Crystal, Space group, Functional, Remark, Result, experiment
CrB-type NbB, Cmcm, DFT-PBEsol, -, unit-cell parameter a 3.277 Å; cell parameter along the b axis 8.690 Å; unit-cell edge length c 3.152 Å, "a = 3.296, b = 8.722, c = 3.165 Å (polycrystal, 295 K, powder X-ray diffraction, on the paper's own axes)"
paramelaconite (Cu4O3), -, vdW-DF2, -, unit-cell parameter a 6.087 Å; unit-cell edge length c 10.054 Å, "a = 5.84, c = 9.93 Å (paramelaconite, tetragonal)"
Ba6SbB3S12, No. 14, revPBE, it relaxed far from the starting structure, unit-cell parameter a 13.281 Å; cell parameter along the b axis 21.519 Å; unit-cell edge length c 8.750 Å; β 102.65 degrees, -
Rb2CuVS4, No. 70, optB88-vdW, -, unit-cell parameter a 5.448 Å; cell parameter along the b axis 13.255 Å; unit-cell edge length c 23.239 Å, "a = 5.448, b = 13.31, c = 23.431 Å (293 K, diffraction, on the paper's own axes)"
inverse spinel CoFe2O4, No. 74, DFT-r2SCAN, -, unit-cell parameter a 5.907 Å; cell parameter along the b axis 5.868 Å; unit-cell edge length c 8.364 Å, -
Li2In2GeSe6, No. 9, RPBE, -, unit-cell parameter a 13.222 Å; cell parameter along the b axis 7.798 Å; unit-cell edge length c 13.132 Å; β 109.42 degrees, "a = 12.723, b = 7.453, c = 12.67 Å (single crystal, 296 K, single-crystal diffraction, on the paper's own axes)"
GdScS3, No. 62, vdW-DF-cx, -, unit-cell parameter a 7.036 Å; cell parameter along the b axis 9.404 Å; unit-cell edge length c 6.314 Å, "a = 7.036, b = 9.457, c = 6.383 Å (diffraction, on the paper's own axes)"
chalcopyrite ZnSnP2, No. 122, DFT-PBE, -, unit-cell parameter a 5.702 Å; unit-cell edge length c 11.433 Å, a = 5.651 Å
X2-Y2SiO5, No. 15, PBE+D3, -, unit-cell parameter a 14.437 Å; cell parameter along the b axis 6.748 Å; unit-cell edge length c 10.417 Å; β 122.12 degrees, "a = 14.406, b = 6.728, c = 10.421 Å (diffraction, on the paper's own axes)"
B1 SrSe, -, AM05, -, unit-cell parameter a 6.228 Å, "a = 6.236 Å (powder, X-ray diffraction)"
LuNiC2, No. 38, HSE06+D3, -, unit-cell parameter a 3.401 Å; cell parameter along the b axis 4.417 Å; unit-cell edge length c 5.900 Å, "a = 3.45, b = 4.479, c = 5.986 Å (295 K, powder X-ray diffraction, on the paper's own axes)"
cubic Cs2AgBiBr6, -, HSE06+D3, -, unit-cell parameter a 11.197 Å, a = 11.271 Å